Simulation summary

cristobalite-type boron phosphate by PBEsol → calculated band gap 7.31 eV
tin disulfide, atomically thin sheet by PBEsol+D3(BJ) → electron affinity (EA) 5.55 eV
Cu₆PdRhN₂ (P4/mmm, tetragonal), 1:1 superlattice by PBE → volume per atom 11.6 Å3/atom
chalcopyrite ZnGeP2 (I-42d) by PBE → volume per atom 20.5 Å3/atom; vs experiment: volume = 20.05 Å³/atom (diffraction)
MnNi₃Al₄ (P4/mmm, tetragonal) by PBEsol → a-axis length 2.818 Å, c-axis lattice parameter 12.03 Å, mass per unit volume 5.893 g/cm^3, mean NN distance 2.484 Å, average distance from Al to its 8 nearest neighbors 2.497 Å
TaNbCN (P6̄m2, hexagonal), 2:2 superlattice by PET-MAD-S 1.6 (machine-learned potential) → ΔHf -0.89 eV per atom
Cs₂Ta₂Se₃S₃ (P3m1, trigonal), 1:1 superlattice by PBE → calculated band gap 0.31 eV
Pb₂Sn₂SeSTe₂ (Pm, monoclinic), 1:1 superlattice by PBE → mass per unit volume 6.820 g/cm^3, mean NN distance 3.023 Å, a-axis length 7.670 Å, b-axis length 4.424 Å, c-axis lattice parameter 7.741 Å, conventional unit cell angle β 109.3 °
LaZn₂ (P6/mmm, hexagonal) by r2SCAN+SOC → electronic density of states near the Fermi level (within about 0.4 eV) 0.913 states/eV per atom
InSe, sheet, two layers, turned 180°, Se over In by r2SCAN → electron affinity (EA) 4.47 eV
cubic lanthanum aluminate by vdW-DF-cx (remark: doubtful: it includes the strain energy of another functional's geometry) → ΔHf -3.56 eV per atom; vs experiment: LaAlO3 (perovskite, R-3c): formation enthalpy = -1801.6 kJ/mol (298 K)
Cd2SSe (P-4m2) by PBE → a-axis length 4.289 Å, c-axis lattice parameter 6.067 Å, mass per unit volume 4.997 g/cm^3, mean NN distance 2.606 Å, average distance from Cd to its 4 nearest neighbors 2.627 Å